r2SCAN predicts that ScBe2C2 in P-3m1 has an atomic volume of 9 Å3/atom.
rev-vdW-DF2 predicts that vacancy-ordered double perovskite potassium hexabromostannate in Fm-3m has an atomic volume of 33 Å3/atom.
r2SCAN+D4 gives Zn2GaSbN4 in Pmn2_1 (gap: HSE06, wavelength: 589, thickness: 500) a calculated Kane energy EP of the lowest direct interband transition of 2.20 eV.
PBE predicts that silicon mononitride (SiN) in Cmc2_1 has a net magnetization of 0.0 μ_B/atom.
PBE predicts that Cs2AcBr5 in Cmcm has a net magnetization of 0.0 μ_B/atom.
r2SCAN+U predicts that Na3MnRhO3F2 in P3m1 has an enthalpy of formation of -2.1 eV per atom.
PBEsol predicts that Ag5Pb2O6 in P-31m has an enthalpy of formation of -0.5 eV per atom.
r2SCAN gives CeSc4GaAl4 in R-3m an enthalpy of formation of -0.4 eV per atom.
As measured, VC (Fm-3m) has a shear modulus of 159 GPa. As measured, VC (cubic, Fm-3m) has a Young's modulus of 430 GPa. PBE predicts that vanadium monocarbide (VC) in P6_3/mmc has a G-modulus of 229 GPa and a modulus of elasticity of 550 GPa.
a test of r2SCAN+U's magnetic order (no splitting calculated) gives Tl2MnCrCl6 in P2_1/c a mean AM spin splitting at the HSE06 level of 0.000 eV.
r2SCAN+U+rVV10 gives MgTiSeCl3 in P2_1/m an atomic volume of 23 Å3/atom.
PBEsol, harmonic predicts that BiGaO3 in Cm has a lowest zone-centre optic phonon wavenumber calculated with PBEsol (negative when imaginary) of 74 1/cm, a GGA-PBEsol frequency of the top Gamma-point phonon excluding the LO shift of 631 1/cm, a min ωph(q) over cell-doubling q (PBEsol, < 0 if imaginary) of 6 1/cm, a GGA-PBEsol frequency of the leading phonon instability (negative, 0 if absent) of 0 1/cm, a maximum lattice vibrational frequency at the PBEsol level of 702 1/cm and a mean vibrational frequency calculated with the PBEsol functional of 307 1/cm.
Experimentally, KAuTe (P63/mmc) has a volume of 30.36 Å³/atom (diffraction). r2SCAN gives KAuTe in Cmcm an atomic volume of 36 Å3/atom.
r2SCAN gives Mg2BeN2 in P21/c a theoretical density of 2.67 g/cc and a cohesive energy (E_coh) of 4.26 eV per atom.
r2SCAN0 predicts that lithium strontium aluminum fluoride (LiSrAlF6) in F-43m has an enthalpy of formation of -3.9 eV per atom.
PBE gives RbRhO2 in P6_3/mmc a net magnetization of 0.0 μ_B/atom.